DFT results

[revPBE] tetragonal MnSi2 (I4/mmm, #139): DOS within ~0.2 eV of E_F = 0.278 states/eV per atom, average electron speed at the Fermi level = 4.212 10⁵ m/s, electron spin polarization in an energy window around E_F = 72.95 %, largest atomic spin magnetic moment = 1.023 Bohr magnetons
[AM05] trigonal ordered In0.5Al0.5N (P3m1, #156), +1.5% biaxial strain in the (0001) plane (remark: doubtful): one-third of the trace of the high-frequency dielectric tensor = 6.532, long-wavelength refractive index n_∞ averaged over polarisation directions = 2.556
[PBE] CuO (P42/mmc), -3% biaxial strain in the (001) plane (remark: doubtful): direction-averaged in-plane stress σ_ip (positive for tension) = -5.691 GPa
[PET-MAD-S 1.6 (machine-learned potential)] tetragonal SnIn2Se4 (I-4m2, #119): ΔE_f = -0.5 eV/atom
[PBE] CoCuAl (Pm): ΔE_f = -0.1 eV/atom
[PBE+D3(BJ)] tetragonal SnCuO2 (P4mm, #99): bulk modulus B = 36 GPa
[LDA] trigonal GaBPSb (P3m1, #156): hole conductivity effective mass (directional harmonic mean) = 0.244 mₑ, isotropic shear modulus μ (Hill approximation) = 68.45 GPa, Young's modulus E in the Hill approximation = 166.1 GPa, C11 = 202.1 GPa, C12 = 52.13 GPa
[PBE+D3(BJ)] rhombohedral LiGaF4 (R-3m, #166): ΔE_f = -2.8 eV/atom
[LDA] trigonal WReSe3Te (P3m1, #156), at 6 GPa: DOS within ~0.2 eV of E_F = 0.571 states/eV per atom
[non-SCC DFTB (tight binding)] low quartz (SiO2): volume per atom = 12 Å3/atom; vs experiment: volume = 12.56 Å³/atom (diffraction)
[PBEsol] trigonal TaNbC (P3m1, #156), +3% biaxial strain in the (11-20) plane: cell parameter a = 3.158 Å, unit-cell parameter c = 5.082 Å, volumetric mass density = 11.08 g/cc, average nearest-neighbor distance ⟨d_NN⟩ = 2.182 Å, distance from tantalum to the closest atom in its first coordination shell = 2.178 Å, maximum distance from Ta to its first-shell neighbors = 2.226 Å
[PET-MAD-S 1.6 (machine-learned potential)] ZrTi2Nb2N5 (R3m): bulk modulus B = 240 GPa
[PBEsol] TaHf2C3 (P-3m1): DOS within ~0.2 eV of E_F = 0.231 states/eV per atom, isotropic shear modulus μ (Hill approximation) = 214.1 GPa, Young's modulus E in the Hill approximation = 513.8 GPa, C11 = 561.5 GPa, C12 = 137.6 GPa, C13 = 157.6 GPa
[HSEsol] bixbyite-type V2O3: calculated VBM–CBM gap = 0.0 eV; vs experiment: V2O3 (phase not stated): band gap = 0.66 eV (70 K)
[PBE+U] orthorhombic Sb2V2O7 (Imma, #74): ΔE_f = -1.9 eV/atom
[SCAN] orthorhombic KNaAgI3 (Pmm2, #25) (remark: doubtful: it includes the strain energy of another functional's geometry): ΔE_f = -1.2 eV/atom